Calculated properties

PBEsol run on Ag1 Br1 I2 K2 in Immm, orthorhombic (remark: without LO-TO splitting) finished: highest zone-center phonon = 135 cm-1
r²SCAN run on Cs1 Cu3 O2 in P-3m1, trigonal (remark: without LO-TO splitting) finished: highest zone-center phonon = 635 cm-1
PBEsol run on Cu2 Lu2 S3 Se3 Sr2 in Cm, monoclinic, -1.5% uniaxial strain along [010] (remark: without LO-TO splitting) finished: highest zone-center phonon = 288 cm-1
PBEsol run on Cs1 Na1 Se1 in P4/nmm, tetragonal, on the lattice of RbNaSe (remark: without LO-TO splitting) finished: highest zone-center phonon = 204 cm-1
r²SCAN run on ordered Si0.25Ge0.75 in R3m, rhombohedral, +1.5% biaxial strain in the (0001) plane (remark: without LO-TO splitting) finished: highest zone-center phonon = 401 cm-1
PBEsol run on Pd5AgSe in P4/mmm (remark: without LO-TO splitting) finished: highest zone-center phonon = 219 cm-1
HSE06 run on copper(I) tetracyanoborate in P-43m, cubic (remark: without LO-TO splitting) finished: highest zone-center phonon = 2369 cm-1
r²SCAN run on As4 Mg1 Sn2 Zn1 in I-4, tetragonal, +1% biaxial strain in the (100) plane (remark: without LO-TO splitting) finished: highest zone-center phonon = 302 cm-1
PBEsol run on In3 Nb1 in I4/mmm, tetragonal (remark: without LO-TO splitting) finished: highest zone-center phonon = 182 cm-1
PET-MAD-S 1.6+D3(BJ) (machine-learned potential) run on mercuric telluride in P42/mnm, tetragonal (remark: without LO-TO splitting) finished: highest zone-center phonon = 146 cm-1 [measured: HgTe (zinc blende, F-43m): highest zone-centre phonon = 116 cm⁻¹ (film, 1.5 K, resonant Raman scattering)]
PBEsol run on Ru2 Si1 in Fm-3m, cubic, at 12 GPa (remark: without LO-TO splitting) finished: highest zone-center phonon = 437 cm-1
r²SCAN run on TlAlS2 in C2/c (remark: without LO-TO splitting) finished: highest zone-center phonon = 499 cm-1